DFT results

* Ni4Co2FeMn [Pmm2, #25], biaxial ε∥ = -3%, (001) plane: revTPSS magnetic moment 1.47 μB per atom
* β-arsenic(III) telluride [R-3m, #166], uniaxially strained by +2.4% along [0001]: rev-vdW-DF2 average volume per atom 28.4 Å³/atom; vs measured: unstrained As2Te3 (C2/m): volume 28.25 Å³/atom (diffraction)
* strontium tin oxide (SrSnO3) [R-3, #148]: WC average volume per atom 15.0 Å³/atom; vs measured: SrSnO3 (Pnma): volume 13.07 Å³/atom (diffraction)
* SnHf2S2Se4 [P3m1, #156], at p = 2 GPa: LDA (remark: doubtful: the gap is so narrow that the bands may be inverted) directionally averaged hole effective mass (harmonic mean) 0.247 m₀
* Sr2ZnAg4Ga3 [P-4m2]: vdW-DF2 DOS within ~0.2 eV of EF 0.537 states/eV per atom
* Pt5Pd3Nb [Imm2, #44]: MACE-MPA-0 (machine-learned potential) bulk elastic modulus 231 GPa
* NiNbTa [Fmmm, #69]: r²SCAN-L (remark: doubtful: it includes the strain energy of another functional's geometry) enthalpy of formation -0.20 eV atom⁻¹
* PbTiAs2O8 [C2/m], +1.5% biaxial strain in the (010) plane: SevenNet-l3i5 (machine-learned potential) strain energy 1.825 meV atom⁻¹, half-trace of the in-plane stress tensor (compression negative) 1.302 GPa
* Hg5ZnS2Te4 [Cm]: PBEsol enthalpy of formation -0.19 eV atom⁻¹
* LaNi2AsN [Cmcm], +1.5% shear strain between [001] and [010]: LDA (VWN) DOS within ~0.2 eV of EF 0.707 states/eV per atom
* Ga2S2Te [I4_1md, #109], uniaxially strained by +1% along [100]: HSE06 calculated minimum direct band gap 3.182 eV
* AgNa4I5 [R-3m, #166]: r2SCAN electron effective mass m* 0.32 m₀